Simulation summary

Task: estimate the r2SCAN+rVV10 result for a (110)-oriented surface of La5PSe4 (I4/mmm) (9.0 Å film).
Answer: near-Fermi-level density of states (DOS, window half-width ≈ 0.2 eV) 0.429 states/eV per atom

Q: What does PBEsol give for Mn2Co4AlSi (C2/m)?
A: The cell volume per atom is 10.9 Å³/atom.

Q: What does PBEsol give for a (10-10)-oriented surface of VIrGa (P-62m) (12.4 Å film)?
A: The work function Φ is 4.70 eV.

Task: estimate the PBEsol+DMFT result for Mn2Ta2O7 (C2/m) (remark: not the ground state).
Answer: largest lasting magnetic moment of any d shell in the paramagnetic regime 4.844 μB and maximum instantaneous local moment of a d shell 4.860 μB

Q: What does SOGGA11-X give for a silver atom occupying a tin lattice site in Sr3Sn2O7 (Cmcm) (1 in 8) (remark: doubtful)?
A: The computed max. energy gap near E_F is 3.187 eV.

Q: What does MACE-MPA-0 (machine-learned potential) give for LaIrRhO6 (P312) (remark: not the ground state)?
A: The cell volume per atom is 13.8 Å³/atom.

Q: What does PBEsol give for a (11-20)-oriented surface of HfTe (P-6m2) (7.4 Å film)?
A: The ionization energy is 3.75 eV.

Task: estimate the AM05 result for a neutral scandium monovacancy in ScIrCoB2 (I-4m2) (25-atom cell).
Answer: near-Fermi-level density of states (DOS, window half-width ≈ 0.4 eV) 0.498 states/eV per atom

Q: What does BEEF-vdW give for neutral lithium at an interstitial site in NaLaTi2O6 (sodium lanthanum titanate) (Pmn2_1) (40-atom cell) (remark: doubtful)?
A: The total spin moment per cell is 0.355 μB and the largest single-site spin moment (m_max) is 0.057 μB.

Task: estimate the HSE06 result for a copper atom occupying a hafnium lattice site in cubic trihafnium tetranitride (1 in 12).
Answer: computed max. energy gap near E_F 0.999 eV
As measured, undoped Hf3N4 (I-43d) has a band gap of 1.8 eV (at an unstated temperature, by x-ray absorption and emission).

Task: estimate the r2SCAN result for Mn2Ga2Si (P-3m1).
Answer: unit-cell parameter a 4.055 Å, lattice parameter c 5.082 Å, density 6.364 g/cm^3, avg. NN distance r_NN 2.456 Å and shortest nearest-neighbor distance 2.415 Å

Q: What does EAM (force field) give for Co2PtCu4 (P1)?
A: The G_VRH is 58.65 GPa, the E_Hill is 156.9 GPa, the maximum zone-centre vibrational frequency of the computational cell is 274.9 cm^-1, the ΔH_mix relative to Pt3Cu4 (R3) and Co3Cu4 (R3) is -15.44 meV/atom, the VRH Poisson's ratio is 0.338 and the longitudinal wave speed c_L in a polycrystal is 4.543 km s⁻¹.

Q: What does LDA give for a (100)-oriented surface of NpIr2Si2 (P4/nmm) (8.2 Å film) (remark: not the ground state)?
A: The near-Fermi-level density of states (DOS, window half-width ≈ 0.2 eV) is 2.339 states/eV per atom, the spin polarisation in the vicinity of the Fermi level is 74.66 % and the largest single-site spin moment (m_max) is 3.497 μB.

Q: What does PBEsol give for a (11-20)-oriented surface of SrCaZn2Sn2 (P3m1) (9.3 Å film)?
A: The near-Fermi-level density of states (DOS, window half-width ≈ 0.2 eV) is 0.231 states/eV per atom.

Task: estimate the HSEsol+SOC result for a (100)-oriented surface of HfO2 (hafnium dioxide) (Pbcn) (9.8 Å film).
Answer: computed minimum direct band gap 5.553 eV
As measured, bulk HfO2 (phase not stated) has a smallest direct gap of 5.9 eV.

Task: estimate the r2SCAN result for a (101) film of Ca2ScPd3 (about 10 Å thick (on the ordered crystal's own axes), with Li for the outermost Ca).
Answer: near-Fermi-level density of states (DOS, window half-width ≈ 0.2 eV) 0.462 states/eV per atom

Task: estimate the SCAN result for Ga4Te2SeS (Pm).
Answer: electron band mass 0.22 m0

Q: What does r2SCAN give for a rhenium atom occupying a tantalum lattice site in rhombohedral Ba2BiTaO6 (1 in 4) (remark: doubtful)?
A: The energy of substitution is 5.84 eV.

Q: What does AM05 give for BaLa2Co (P-3m1)?
A: The formation energy from the elements is 0.02 eV per atom.

Task: estimate the r2SCAN+rVV10 result for a (100)-oriented surface of Co3PtPd2 (C2/m) (10.9 Å film).
Answer: work function Φ 4.67 eV

Task: estimate the r2SCAN result for a tin atom occupying a germanium lattice site in rhombohedral germanium monotelluride (1 in 27).
Answer: computed max. energy gap near E_F 0.557 eV and computed E_gap (HOMO-LUMO) 0.557 eV
In the lab, undoped GeTe (R3m) shows an optical gap of 0.5 eV.

Task: estimate the HISS result for Sc4PdCu2Ga (R-3m).
Answer: near-Fermi-level density of states (DOS, window half-width ≈ 0.2 eV) 0.524 states/eV per atom

Task: estimate the mBEEF result for Fe8CoRhPt2 (C2/m).
Answer: magnetization M 2.29 μ_B/atom

Task: estimate the LDA result for a tungsten atom occupying a selenium lattice site (site 1 of 2) in γ-gallium(II) selenide (R3m) (1 in 14).
Answer: total spin moment per cell 2 μB and largest single-site spin moment (m_max) 1.719 μB

Task: estimate the HSE06 result for a neutral Nb vacancy (site 3 of 3) in Nb7Pt (R-3m) (32-atom cell, Pt-rich) (remark: doubtful: it includes the strain energy of another functional's geometry).
Answer: formation enthalpy 3.70 eV

Q: What does HSE06 give for a tin atom occupying a silicon lattice site in ZnSiO3 (zinc metasilicate) (Ibam) (1 in 12)?
A: The computed max. energy gap near E_F is 4.902 eV and the computed E_gap (HOMO-LUMO) is 4.902 eV.

Task: estimate the PBEsol result for the (010) surface of CdGePAs (Cc) (12.4 Å film).
Answer: γ_surf 0.64 J/m^2

Q: What does r2SCAN+SOC give for Ir2CuZn5 (I4/mmm) (remark: doubtful)?
A: The near-Fermi-level density of states (DOS, window half-width ≈ 0.4 eV) is 0.330 states/eV per atom.

Q: What does PBEsol give for the (11-20) surface of Mn3Co3Si2 (R3m) (7.9 Å film) (remark: doubtful: the cells may be in different spin or electronic states, so their differences needn't come from the stated change)?
A: The near-Fermi-level density of states (DOS, window half-width ≈ 0.2 eV) is 0.704 states/eV per atom, the spin polarisation in the vicinity of the Fermi level is 34.81 % and the largest single-site spin moment (m_max) is 3.215 μB.

Q: What does HSE06 give for a (100) film of CoPt2Ni (about 9 Å thick ({110} on the underlying tetragonal axes), with Pd for the outermost Pt)?
A: The computed energy band gap is 0.00 eV.

Q: What does PBEsol give for a neutral sulfur monovacancy in ordered Mg0.5Zn0.5S (P-4m2) (under +1.5% of biaxial strain in the (001) plane, 32-atom cell, from the pure elements)?
A: The formation enthalpy is 3.92 eV.

Task: estimate the r2SCAN result for Ta3V3FeIr (R3).
Answer: formation energy from the elements -0.24 eV per atom